Calculated properties

CaPtSb in Pnma, (101) surface by r²SCAN+rVV10 -> work function 3.2 eV
Sc₃Co₂ in R3̄ by DFT (r2SCAN) -> largest atomic moment 0.79 μB, magnetisation 0.00 T, size of the spin polarisation at Fermi level 0.00 %, lead of parallel spins over the best other order -11 meV per magnetic atom
Sr₃BiN(2 1 1) surface in Pm3̄m by DFT (r2SCAN) -> surface energy 0.8 J/m2
CdIn₂GeN₄ in I4̄2m by hybrid DFT (HSE06) -> calculated least direct gap 1.15 eV, calculated band gap with spin-orbit coupling 1.16 eV
Ag₄TeSe₂ in P1 by GW (G0W0@r²SCAN) -> calculated band gap 0.9 eV
YIn3N4 in Cm by DFT (r2SCAN) -> shear modulus 45 GPa, Young's modulus 121 GPa
ScPd15Pb4 in P4/mmm, (115) surface by DFT (r2SCAN) -> surface energy 1.2 J/m2
Co2FeO4 in Imma by DFT (r2SCAN) -> shear modulus 71 GPa, Young's modulus 190 GPa
alpha-Pt₁₂Si₅ by DFT (r2SCAN) -> volume 15 Å³/atom
Li₂InAlSe₄ in I4̄ by hybrid DFT (HSE06) -> calculated least direct gap 3.19 eV, calculated band gap with spin-orbit coupling 3.07 eV
La₂Co₃(0 1 0) surface in Cmce by DFT (r2SCAN) -> surface energy 0.5 J/m2
Ba₂P₇Cl in P2₁/m by DFT (r2SCAN) -> volume 26 Å³/atom; vs experiment: volume 25.27 Å³/atom (diffraction)